DFT results

Task: estimate the DFT (LDA) result for ZnSnO2 (No. 129) (remark: doubtful: it includes the strain energy of another functional's geometry).
Answer: formation energy -1.38 eV/atom

Task: estimate the PET-OMat-S (machine-learned potential) result for RuV3O8 (No. 65) (remark: doubtful: it relaxed to a cell whose proportions differ from the given one's by over 8%).
Answer: volume 10.4 Å³/atom

Task: estimate the WC result for Ni4AuCuSn2 (No. 38).
Answer: calculated band gap 0.00 eV

Task: estimate the DFT-PBEsol result for V3Hf2Ta3C8 (No. 6).
Answer: calculated band gap 0.00 eV

Q: What does DFT-r2SCAN give for InGaAlP3 (No. 44) (remark: doubtful)?
A: The mean electron effective mass is 0.37 m_e.

Task: estimate the MACE-MPA-0+D3(BJ) (machine-learned potential) result for TiSO5 (No. 62) (pressurized to 6 GPa).
Answer: volume 13.1 Å³/atom
When TiSO5 (Pnma) at ambient pressure is measured, the volume is 12.95 Å³/atom (298 K, diffraction).

Task: estimate the PET-OMAD-S+D3(BJ) (machine-learned potential) result for ordered In0.375Ga0.625N (No. 156) (remark: without LO-TO splitting).
Answer: highest zone-center phonon frequency 701 cm-1

Q: What does DFT (LDA) give for ordered SnS1.25Se0.75 (No. 160) (biaxial ε∥ = +0.8%, (0001) plane)?
A: The lattice constant a is 7.417 Å, the lattice constant c is 18.12 Å, the density is 5.032 g/cm³, the mean distance to the nearest neighbour is 2.597 Å, the shortest distance from S to its first shell of neighbours is 2.560 Å and the longest distance from S to its first shell of neighbours is 2.589 Å.

Task: estimate the DFT-PBEsol result for ordered TiPtGe0.5Si0.5 (No. 115) (biaxial ε∥ = +0.75%, (001) plane) (remark: doubtful).
Answer: static dielectric constant 23.7

Task: estimate the DFT-r2SCAN result for FePd (R-3m) (spins alternating (0001) planes) (remark: doubtful: it includes the strain energy of another functional's geometry).
Answer: energy relative to the ferromagnetic start 58.57 meV per Fe atom

Q: What does GFN1-xTB (tight binding) give for CaF2-type CoSi2?
A: The bulk modulus is 174 GPa.
When CoSi2 (Fm-3m) is measured, the bulk modulus is 158 GPa (298 K, 660 A film on Si(100), from fitted C11 and C12, Brillouin scattering).

Task: estimate the DFT-PBEsol result for ordered Mg0.5Hg0.5WO4 (No. 3).
Answer: calculated band gap 2.37 eV

Task: estimate the MACE-MPA-0 (machine-learned potential) result for Hf5N5O2 (No. 12) (-0.5% [010] uniaxial strain).
Answer: volume 11.6 Å³/atom

Task: estimate the DFT-r2SCAN result for MgHg2Te3 (No. 119) (-2.4% [110] uniaxial strain).
Answer: volume 34.8 Å³/atom

Q: What does DFT-PBEsol give for ScNbC2 (No. 166)?
A: The formation energy is -0.69 eV/atom.

Q: What does revPBE give for AlB2-type WB2 (No. 191)?
A: The density of states within about 0.2 eV of the Fermi level is 0.477 states/eV per atom and the mean Fermi velocity is 7.091 10⁵ m/s.

Task: estimate the DFT-PBEsol result for CuCoS2 (R-3m).
Answer: volume 13.1 Å³/atom

Q: What does PBEsol+D3 give for Li2Be2CTe (No. 99)?
A: The density of states within about 0.2 eV of the Fermi level is 0.167 states/eV per atom.

Q: What does DFT (LDA) give for SnGe3TeSe3 (Pm) (+2.4% biaxial strain in the (001) plane, other dimensions held)?
A: The calculated smallest direct gap is 0.519 eV.

Q: What does DFT-PBE give for IrPt3Si4 (Pm) (+3% shear strain between [001] and [010])?
A: The density of states within about 0.2 eV of the Fermi level is 0.247 states/eV per atom, the energy relative to the unstrained cell is 4.355 meV/atom and the shear stress is 3.062 GPa.

Q: What does MACE-MPA-0 (machine-learned potential) give for CeAsO (P4/nmm)?
A: The formation energy is -2.19 eV/atom.

Q: What does SevenNet-0 (machine-learned potential) give for Ba3Zr2O7 (I4/mmm)?
A: The bulk modulus is 116 GPa.

Task: estimate the rigid-ion Morse (force field) result for LiCrO2 (No. 12).
Answer: volume 8.8 Å³/atom
When LiCrO2 (R-3m) is measured, the volume is 8.76 Å³/atom (diffraction).

Q: What does DFT-PBE give for NbCd3 (No. 221)?
A: The formation energy is 0.13 eV/atom.

Q: What does DFT-PBEsol give for Nb6BC3 (No. 38)?
A: The volume is 11.9 Å³/atom.

Q: What does DFT-PBE give for In2O (No. 224)?
A: The lowest optical phonon at the zone centre (negative if imaginary) is -87.07 cm⁻¹.

Q: What does HSE06@PBE give for ordered Hf0.5Zr0.5O2 (No. 7) (+2.25% [001] uniaxial strain)?
A: The calculated smallest direct gap is 5.827 eV.

Task: estimate the PBE+D3 result for Al2TeSe (R3m) (remark: doubtful).
Answer: mean electron effective mass 0.41 m_e

Task: estimate the DFT-PBEsol result for CdHg2Se3 (P3m1) (remark: without LO-TO splitting).
Answer: highest zone-center phonon frequency 183 cm-1

Task: estimate the DFT-PBE result for Co2NiSi6 (I4/mmm) (+1% biaxial strain in the (001) plane).
Answer: density of states within about 0.2 eV of the Fermi level 0.248 states/eV per atom

Task: estimate the B3LYP result for Sc2YAlN4 (No. 8) (fixed Sc2AlInN4 cell).
Answer: calculated band gap 1.71 eV

Task: estimate the PET-MAD-S 1.6 (machine-learned potential) result for NaNO2 (No. 44) (+1.5% [001]/[100] shear strain).
Answer: energy relative to the unstrained cell 0.125 meV/atom and shear stress 0.148 GPa